Calculated properties

Formula & Symmetry & Case & expt. & Method & Result \\
\hline
orthorhombic ordered Cs0.5Rb0.5OCN & No. 28 & - & - & HSE06 & theoretical least direct gap 6.10 eV; theoretical band gap with spin-orbit coupling 6.10 eV \\
monoclinic HgPbP2Se6 & No. 7 & - & - & r²SCAN & electronic permittivity 8.78; lowest optical vibration at Γ 22 cm⁻¹; highest vibration at Γ, with the longitudinal shift 466 cm⁻¹ \\
KNaB2O4 & R3 & - & - & PBEsol & volume 13 Å³/atom \\
CdSiP2 & Pna21 & - & - & r2SCAN+rVV10 & magnetic moment 0.0 μB/atom \\
trigonal TlKC4 & No. 164 & - & - & r2SCAN+rVV10, from the optical spectrum & plasma energy of the free electrons 3.14 eV \\
SrRh2BP & P4/nmm & - & - & r²SCAN & logarithmic mean energy of the phonons that couple in r2SCAN 20.1 meV; London penetration depth without defects in r2SCAN 70 nm; coherence length without defects in r2SCAN 197 nm; spread of the superconducting gap over the Fermi surface in r2SCAN 46 %; product of λ and the phonons' mean square energy in r2SCAN 398 meV² \\
cubic ZrLa3O & No. 221 & treated as non-magnetic & - & r²SCAN & density 6.60 g/cm³; cohesive energy 5.20 eV/atom; states at Fermi level 0.966 per eV per atom \\
antifluorite Rb2Te & Fm-3m & - & - & r2SCAN with independent particles and HSE06's gap, at long wavelengths & long-wave birefringence by independent particles 0.000; long-wave refractive index by independent particles 1.86 \\
LaMgAg & P-62m & - & - & r²SCAN & theoretical band gap 0.0 eV \\
La2CBr & P63/mmc & - & - & r²SCAN & magnetic moment 0.0 μB/atom \\
monoclinic PtPdCsSe3 & No. 12 & - & - & r2SCAN, of the electrons alone & refractive index 2.943; birefringence 1.235 \\
orthorhombic NbK3Se4 & No. 62 & - & - & HSE06 & theoretical band gap 2.7 eV \\
orthorhombic GaY2SbO7 & No. 74 & - & - & r²SCAN & electronic permittivity by r2SCAN 4.05 \\
BeZrTe & I4/mmm & - & - & PET-MAD, harmonic (on a structure that the potential relaxed and DFT didn't) & lowest optical phonon at Γ (negative if imaginary) by a learned potential 53 cm⁻¹; highest phonon at Γ without the LO shift by a learned potential 444 cm⁻¹; lowest phonon among the waves that double the cell (negative if imaginary) by a learned potential -172 cm⁻¹; most imaginary phonon (negative, or 0 if there is none) by a learned potential -172 cm⁻¹; top of the phonon spectrum by a learned potential 446 cm⁻¹ \\
hexagonal LiI3 & No. 190 & - & - & r2SCAN+D4 & width of the clear window above the lowest plasmon 1.38 eV; width of the hyperbolic range of photon energy 4.21 eV; chroma C* 0.00; lightness L* 68; redness a* 0.00; yellowness b* 0.00 \\
cubic CoLiAs & No. 216 & - & - & r²SCAN & formation energy -0.3 eV/atom \\
Rb2LiGaF6 & R-3m & - & volume = 14.17 Å³/atom (diffraction) & r²SCAN & volume 14 Å³/atom \\
Rb4Ta3SbO12 & C2 & - & - & r2SCAN, of the electrons alone, at long wavelengths & refractive index 1.827; birefringence 0.121 \\
Hg2Br & C2/m & - & - & r2SCAN+D4 & density-of-states mass of the electrons 0.49 mₑ; electrons' least distance to the next band, among the states near their edge 2.04 eV; electron mass in the lightest direction 0.06 mₑ; electron mass in the heaviest direction 1.56 mₑ; electrons' distance to the next band at their edge 2.15 eV; density-of-states mass of the holes 0.70 mₑ \\
triclinic ordered In0.5Ga1.5Se3 & No. 1 & - & - & evGW0 & theoretical band gap 2.4 eV \\
L12 Ni3Mn & - & - & - & r2SCAN, from the Fermi surface & mean plasma frequency 5.90 eV \\
hexagonal Ga2Rh3Ba & No. 191 & - & - & linear response in PBEsol & electron-phonon coupling λ 0.43 \\
cubic IrBaSi & No. 198 & - & - & r2SCAN, from the optical spectrum & plasma energy of the free electrons 2.91 eV \\
rhombohedral Al2SrAs2 & No. 166 & - & - & r2SCAN+rVV10 & density-of-states mass of the electrons 1.27 mₑ; electron mass in the lightest direction 0.24 mₑ; electron mass in the heaviest direction 1.80 mₑ; electrons' distance to the next band at their edge 0.63 eV; density-of-states mass of the holes 0.27 mₑ; hole mass in the lightest direction 0.09 mₑ \\